GaSb, two-dimensional crystal
functional: r2SCAN meta-GGA
remark: without LO-TO splitting
maximum zone-center phonon frequency (no LO-TO splitting): 263 cm-1

SnSiO4 in P-3m1
functional: DFT (PBEsol)
remark: without LO-TO splitting
maximum zone-center phonon frequency (no LO-TO splitting): 1118 cm-1

ScBiSe2Te, two-dimensional crystal
functional: DFT (PBEsol)
remark: without LO-TO splitting
maximum zone-center phonon frequency (no LO-TO splitting): 254 cm-1

KLaHf2S6 in No. 123
functional: revPBE
remark: without LO-TO splitting
maximum zone-center phonon frequency (no LO-TO splitting): 424 cm-1

InGaAlP3 in No. 156, -0.75% axial strain in the [1-100] direction
functional: DFT (PBE)
remark: without LO-TO splitting
maximum zone-center phonon frequency (no LO-TO splitting): 422 cm-1

zinc-blende GaBi, at the lattice parameters of GaSb
functional: vdW-DF-C09
remark: without LO-TO splitting
maximum zone-center phonon frequency (no LO-TO splitting): 215 cm-1

1T-TiSe2 in No. 164, pressure: 6 GPa
functional: GFN1-xTB (tight binding)
remark: doubtful: it relaxed to a cell whose proportions differ from the given one's by over 8%; without LO-TO splitting
maximum zone-center phonon frequency (no LO-TO splitting): 287 cm-1

IrSi in P213
functional: PET-MAD-S 1.6 (machine-learned potential)
remark: without LO-TO splitting
maximum zone-center phonon frequency (no LO-TO splitting): 332 cm-1

hcp Cd, biaxial ε∥ = -2%, (0001) plane
functional: DFT (PBE)
remark: without LO-TO splitting
maximum zone-center phonon frequency (no LO-TO splitting): 93 cm-1

GaAs
functional: DFT-LDA
remark: without LO-TO splitting
maximum zone-center phonon frequency (no LO-TO splitting): 274 cm-1
experimental value: highest zone-centre phonon 267.5 cm⁻¹ (zone-centre TO phonon)

Pt2BeGa in No. 225
functional: SevenNet-0 (machine-learned potential)
remark: without LO-TO splitting
maximum zone-center phonon frequency (no LO-TO splitting): 138 cm-1

FeAg3 in No. 221
functional: DFT (PBE)
remark: not the ground state; without LO-TO splitting
maximum zone-center phonon frequency (no LO-TO splitting): 174 cm-1

CdI2, two-dimensional crystal, under an in-plane biaxial strain of +4%
functional: vdW-DF2
remark: without LO-TO splitting
maximum zone-center phonon frequency (no LO-TO splitting): 127 cm-1

WTaSb2 in No. 187
functional: MACE-MPA-0 (machine-learned potential)
remark: without LO-TO splitting
maximum zone-center phonon frequency (no LO-TO splitting): 193 cm-1

As3Sb in No. 6
functional: DFT (PBEsol)
remark: without LO-TO splitting
maximum zone-center phonon frequency (no LO-TO splitting): 215 cm-1

Cd10SSe8Te in No. 8
functional: PET-MAD-S 1.6 (machine-learned potential)
remark: without LO-TO splitting
maximum zone-center phonon frequency (no LO-TO splitting): 253 cm-1

Sb2Te3, two-dimensional crystal, under an in-plane biaxial strain of +2%
functional: DFT-LDA
remark: without LO-TO splitting
maximum zone-center phonon frequency (no LO-TO splitting): 174 cm-1

HfZrS2Se2 in No. 164, +3% axial strain in the [1-100] direction
functional: MACE-MPA-0+D3(BJ) (machine-learned potential)
remark: without LO-TO splitting
maximum zone-center phonon frequency (no LO-TO splitting): 305 cm-1

Li2CrSe2 in No. 115
functional: DFT (PBEsol)
remark: without LO-TO splitting
maximum zone-center phonon frequency (no LO-TO splitting): 396 cm-1

HfGeO4 in No. 12, at the lattice parameters of HfTiO4
functional: r2SCAN meta-GGA
remark: without LO-TO splitting
maximum zone-center phonon frequency (no LO-TO splitting): 938 cm-1

TaS2, two-dimensional crystal, under an in-plane biaxial strain of +1.5%
functional: PET-OMat-S (machine-learned potential)
remark: without LO-TO splitting
maximum zone-center phonon frequency (no LO-TO splitting): 346 cm-1

InLiO in No. 123, biaxial ε∥ = +1%, (001) plane
functional: MACE-MPA-0 (machine-learned potential)
remark: without LO-TO splitting
maximum zone-center phonon frequency (no LO-TO splitting): 361 cm-1

ordered AlAs0.5Sb0.5 in No. 160, +1% axial strain in the [11-20] direction
functional: DFT (PBE)
remark: without LO-TO splitting
maximum zone-center phonon frequency (no LO-TO splitting): 345 cm-1

TiReSi in No. 189, +2% axial strain in the [0001] direction
functional: DFT (PBE)
remark: without LO-TO splitting
maximum zone-center phonon frequency (no LO-TO splitting): 467 cm-1

zinc-blende CuCl, biaxial ε∥ = -0.75%, (110) plane
functional: PBE+D3(BJ)
remark: without LO-TO splitting
maximum zone-center phonon frequency (no LO-TO splitting): 175 cm-1
experimental value: unstrained CuCl (F-43m): highest zone-centre phonon 173 cm⁻¹ (single crystal, 80 K, Raman)

CoCu3Al4 in No. 156
functional: PET-OMat-S (machine-learned potential)
remark: without LO-TO splitting
maximum zone-center phonon frequency (no LO-TO splitting): 323 cm-1

2H-CuAlO2, [0001] axis strained by -4.5%, remaining dimensions unchanged
functional: CHGNet 0.3.0 (machine-learned potential)
remark: without LO-TO splitting
maximum zone-center phonon frequency (no LO-TO splitting): 812 cm-1
experimental value: unstrained CuAlO2 (delafossite, R-3m): highest zone-centre phonon 767 cm⁻¹ (powder, Raman spectroscopy)

AgAu2Sn in Pmm2
functional: MACE-MPA-0 (machine-learned potential)
remark: without LO-TO splitting
maximum zone-center phonon frequency (no LO-TO splitting): 122 cm-1

Li2BiNbO6 in R-3
functional: DFT (PBE)
remark: without LO-TO splitting
maximum zone-center phonon frequency (no LO-TO splitting): 722 cm-1

Ta3VW2N6 in No. 25
functional: PET-OMAD-S (machine-learned potential)
remark: without LO-TO splitting
maximum zone-center phonon frequency (no LO-TO splitting): 634 cm-1

PbSb2S2Te2 in No. 166
functional: rVV10
remark: without LO-TO splitting
maximum zone-center phonon frequency (no LO-TO splitting): 225 cm-1

NiCoS2 in No. 164
functional: MACE-MPA-0 (machine-learned potential)
remark: without LO-TO splitting
maximum zone-center phonon frequency (no LO-TO splitting): 267 cm-1